With CHGNet 0.3.0 (machine-learned potential), we obtain for ZrCo2 (space group Fd-3m) an average volume per atom of 14 Å^3/atom. Measurements on ZrCo2 (Fd-3m) find a volume of 13.89 Å³/atom (diffraction).
With r2SCAN, we obtain for Sc₂AlGa₃N₆ (space group #10) a formation enthalpy of -1.0 eV per atom.
With GLLB-SC, we obtain for SnGe3Se8 (space group P-4) a hole conductivity effective mass (directional harmonic mean) of 0.465 mₑ.
Calculations on LaBi2FeO6 (space group R3) with PBEsol (remark: doubtful) yield an effective mass of electrons of 3.68 mₑ.
With EAM (force field), we obtain for PtAu (space group #221) a Voigt–Reuss–Hill shear modulus of 32.57 GPa, a modulus of elasticity (Hill average) of 93.22 GPa, a total energy with respect to the P6̄m2 structure of -45.24 meV atom⁻¹ and a ν_VRH of 0.431.
Calculations on Cs₂SrV₄O₁₂ (space group #123) with r2SCAN yield an a of 7.929 Å, a lattice constant c of 5.629 Å, a crystal density of 3.516 g/cm³ and a mean NN distance of 1.896 Å. In experiments on it, a = 7.916, c = 5.58 Å (diffraction).
With PBEsol, we obtain for K₂NaCl₃ (space group #164) a calculated smallest direct gap of 4.984 eV.
Calculations on Hf₂Sn₂SeS₇ (space group #1) (+1.5% biaxial strain in the (001) plane) with GLLB-SC yield a calculated smallest direct gap of 0.745 eV.